DFT results

WC gives BaCaF4 (space group P4/mmm) (+3% biaxial strain in the (001) plane) a mean electron mass of 0.59 m_e. PBEsol predicts that InGa$_4$AlN$_6$ (space group P3m1, trigonal) (uniaxial strain ∥ [0001]: -3%, transverse dimensions constant) has a hole mass (harmonic mean over directions) of 0.676 m_e, an energy relative to the unstrained cell of 12.75 meV/atom and a uniaxial stress, positive in tension of -11.38 GPa. revPBE predicts that Ge$_3$Si$_3$N$_8$ (space group Pm, monoclinic) (under biaxial strain of +1.5% in the (001) plane) has a mean electron mass of 0.42 m_e. LDA gives magnesium zirconium trioxide (MgZrO$_3$) (space group Amm2, orthorhombic) a volume of 13.7 Å³/atom. r2SCAN+SOC predicts that Ti8Mo4CN3 (space group P-3m1) (at 16 GPa) has a density of states within about 0.4 eV of the Fermi level of 0.767 states/eV per atom. PET-OMat-S (machine-learned potential) gives rock salt niobium(III) nitride (under 9 GPa pressure) a volume of 10.7 Å³/atom. In experiments on NbN (Fm-3m) at ambient pressure, the volume is 10.57 Å³/atom (diffraction). PBEsol gives AuBiS$_2$ (space group P3m1, trigonal) a volume of 26.0 Å³/atom. PET-OMAD-S (machine-learned potential) predicts that Ta$_4$WTiC$_6$ (space group P3m1, trigonal) (remark: without LO-TO splitting) has a top optical phonon of 709 cm-1. r2SCAN gives Ni3Cu3Sn2 (space group Pm) a shortest distance from Cu to its first shell of neighbours of 2.527 Å and a longest distance from Cu to its first shell of neighbours of 2.842 Å. PBEsol predicts that molybdenum monophosphide (MoP) (space group P6$_3$/mmc, hexagonal) (under biaxial strain of +1% in the (0001) plane) has a lowest optical phonon at the zone centre (negative if imaginary) of 177.3 cm⁻¹. MACE-MPA-0 (machine-learned potential) predicts that PbSi$_2$Ge$_3$ (space group I$\bar{4}$m2, tetragonal) has an energy of formation of 0.16 eV/atom. PW91 gives infinite-layer CaCuO$_2$ a density of states within about 0.2 eV of the Fermi level of 0.184 states/eV per atom and a mean Fermi velocity of 6.501 10⁵ m/s. BLYP predicts that Na$_2$SeO (space group P$\bar{6}$m2, hexagonal) has a volume of 20.6 Å³/atom. PBE predicts that Ga$_3$BSb$_4$ (space group P3m1, trigonal) (remark: doubtful) has a density of states within about 0.2 eV of the Fermi level of 0.058 states/eV per atom. PBE0 predicts that diopside (CaMgSi2O6) (space group C2/c) has a calculated band gap of 7.76 eV. PBEsol gives VAl$_5$ (space group R$\bar{3}$c, rhombohedral) (under biaxial strain of +2% in the (0001) plane) a density of states within about 0.4 eV of the Fermi level of 0.377 states/eV per atom. PBEsol0 gives SiGe (space group P3m1, trigonal) (under biaxial strain of +1% in the (10$\bar{1}$0) plane) a calculated band gap of 1.47 eV. Measurements on Si0.5Ge0.5 (alloy, amorphous) find an optical gap of 1.43 eV (film, hydrogenated a-Si,Ge:H, about 50 at.% Ge, magnetron sputtered, Tauc plot). GW (G0W0@PBE) gives BaAg2S2 (space group P-3m1) a calculated band gap of 1.61 eV. PBE predicts that MgLa$_2$TiO$_6$ (space group P2$_1$/c, monoclinic) (under 9 GPa pressure) has a longest distance from O to its first shell of neighbours of 2.041 Å and a change in volume of -5.460 %. PBEsol predicts that In4Al2N3As3 (space group Pmm2) has a density of 5.646 g/cm³, a mean distance to the nearest neighbour of 2.230 Å, a lattice constant a of 3.620 Å, a lattice constant b of 3.913 Å, a lattice constant c of 16.19 Å and a mean distance from the N site to its 4 nearest neighbours of 2.149 Å. PBE gives AlGaO$_3$ (space group R3c, rhombohedral) (under biaxial strain of +2.4% in the (0001) plane) a mean electron mass of 0.29 m_e. PBEsol gives WMoO$_6$ (space group P4cc, tetragonal) (under biaxial strain of -0.5% in the (001) plane) a volume of 13.3 Å³/atom. PBEsol predicts that SnGeSb$_4$Se$_8$ (space group Cm, monoclinic) (under biaxial strain of +3% in the (010) plane) has an energy relative to the unstrained cell of 8.992 meV/atom and a mean in-plane stress, positive in tension of 1.639 GPa. WC gives Zn$_4$S$_2$SeTe (space group P3m1, trigonal) (P3m1-ordered, unlike-pair fraction 10%) (remark: doubtful: it includes the strain energy of another functional's geometry) an energy relative to the P3m1 order with 20% unlike pairs of 0.168 meV/atom. r2SCAN gives CdZn$_3$O$_4$ (space group Cm, monoclinic) (under 8 GPa pressure) a hole mass (harmonic mean over directions) of 0.443 m_e. LDA gives Ag$_3$Bi$_2$SbS$_6$ (space group P$\bar{3}$m1, trigonal) (remark: without LO-TO splitting) a top optical phonon of 255 cm-1. PBE gives LuGaGe (space group P$\bar{6}$m2, hexagonal) an energy of formation of -0.47 eV/atom. PBE gives Al3B3N5As (space group Cm) (remark: doubtful: it includes the strain energy of another functional's geometry) an energy of formation of -0.57 eV/atom. PBEsol predicts that AlBP$_2$ (space group P3m1, trigonal) has a calculated band gap of 0.32 eV. r2SCAN predicts that CoMnNiO4 (space group Imma) has a net moment of 0.29 μB/atom. RPBE predicts that YIn$_2$Al$_2$N$_5$ (space group Cm, monoclinic) (uniaxially strained by +2% along [010]) has a mean electron mass of 0.23 m_e. PBE gives Pb3SSe2 (space group P-3m1) a volume of 28.9 Å³/atom.